First-principles data

We ran PET-OMAD-S (machine-learned potential) on In₃As₂Sb (Cm) (ordered Cm structure with 50% unlike-atom pairs) and found that its formation energy is -0.14 eV/atom.
We ran DFT (r2SCAN) on 6H-SiC (P63mc) (+0.5% biaxial strain in the (0001) plane) and found that its hole mass (harmonic mean over directions) is 0.569 m_e. Measurements on SiC (6H, P63mc) find a hole mass of 1 m_e (p-type, Hall measurements).
We ran PET-OMAD-S+D3(BJ) (machine-learned potential) on PbBi2Te4 (I-4m2) (at 6 GPa) and found that its volume is 29.9 Å³/atom.
We ran PET-OMAD-S (machine-learned potential) on NiPtAg₆Cu₈ (Pm) (biaxially strained by +2.4% in the (010) plane, cell otherwise fixed) and found that its energy relative to the unstrained cell is 14.74 meV/atom and its mean in-plane stress, positive in tension is 6.755 GPa.
We ran PW91 on Y₂PN (P4/mmm) and found that its formation energy is -1.41 eV/atom.
When elemental silicon (Si) (Ia-3) is calculated with DFT (PBEsol) (remark: doubtful), the Vickers hardness (empirical estimate) is 9.980 GPa, the longitudinal speed of sound in a polycrystal is 8.348 km/s, the transverse speed of sound in a polycrystal is 5.051 km/s and the elastic Debye temperature is 634.2 K. When it is measured, the Debye temperature is 517 K (polycrystal, calorimetric, low-temperature heat capacity). When Si (Fd-3m) is measured, the microindentation hardness is 1100 kgf/mm² (293 K, as cast), the longitudinal speed of sound is 9050 m/s, or 9.05 km/s (average value) and the transverse speed of sound is 5.84 km/s (approximate, anisotropic).
We ran PET-OMAD-S (machine-learned potential) on SiGe7 (P3m1) (-4.5% uniaxial strain along [0001], other dimensions held) and found that its energy relative to the unstrained cell is 21.53 meV/atom and its uniaxial stress, positive in tension is -7.049 GPa.
When La₂FeScO₆ (P4/mmm) is calculated with DFT (PBE) (remark: doubtful: the cells may be in different spin or electronic states, so their differences needn't come from the stated change), the volume is 12.3 Å³/atom.
When CuGaSSe (Pmm2) is calculated with DFT (PBE), the density is 4.817 g/cm³ and the mean distance to the nearest neighbour is 2.353 Å.
We ran TASK on ordered W₀.₂₅Mo₀.₇₅Te₂ (Pmm2) (under biaxial strain of +0.8% in the (010) plane) (remark: doubtful) and found that its electron effective mass is 0.85 m_e.
When RhCu₃ (Cmme) (at 6 GPa) is calculated with DFT (PBEsol), the longest distance from Cu to its first shell of neighbours is 3.060 Å and the change in volume is -3.023 %.
When Ba₃HfTi₂O₉ (P4mm) is calculated with PBEsol+U (remark: doubtful), the hole mass (harmonic mean over directions) is 1.163 m_e.